Computed values

HSE06 predicts that a neutral O vacancy (site 4 of 4) in Lu2TaNbO8 [P2] (24-atom cell, from the pure elements) has a defect formation energy of 6.37 eV.

In the lab, NbNi3 (Pmmn) shows a volume of 12.32 Å³/atom (diffraction). r²SCAN gives NbNi3 [No. 166] a volume of 12.1 Å³ per atom.

Experimentally, HfN (Fm-3m) has a volume of 11.53 Å³/atom (diffraction). MACE-MPA-0 (machine-learned potential) gives B1 HfN a volume of 11.6 Å³ per atom.

HSE06 gives the RaAg2SnSe4(010) surface [No. 23] (11.3 Å film) a surface energy of 0.18 J/m².

rVV10 predicts that Pt3Pd3S11Cl [Cm] (close pair) has an interaction energy of the pair (negative for attraction) of 0.095 eV.

rev-vdW-DF2 gives the HfCu4Zn4(100) surface [No. 139] (8.4 Å film) a work function of 4.84 eV.

r2SCAN+rVV10 predicts that a neutral Ti-site vacancy (site 4 of 4) in Ti7CN6 [No. 12] (42-atom cell, from the pure elements) has a defect formation energy of 3.34 eV.

HSE06+BSE predicts that a sheet of ordered PtS0.5SeTe0.5 [No. 4] (1 layer) has a binding energy of the lowest direct exciton of 0.779 eV and an energy of the lowest bright exciton of 1.844 eV.

SCAN predicts that Zr2TiPd4Sb4 [No. 121] (remark: doubtful: it includes the strain energy of another functional's geometry) has an energy of formation of -0.86 eV per atom.

TM gives the neutral H interstitial in Ge5Te6 [No. 12] (33-atom cell) a density of states within about 0.4 eV of the Fermi level of 0.416 states/eV per atom.

HSE06 predicts that an Y-for-La substitution in LaScC [No. 59] (1 in 12) has a substitution energy of -0.16 eV.

optB88-vdW predicts that a sheet of Pt3Sn2SeS9 [No. 8] (1 layer) has a computed smallest direct gap of 1.306 eV.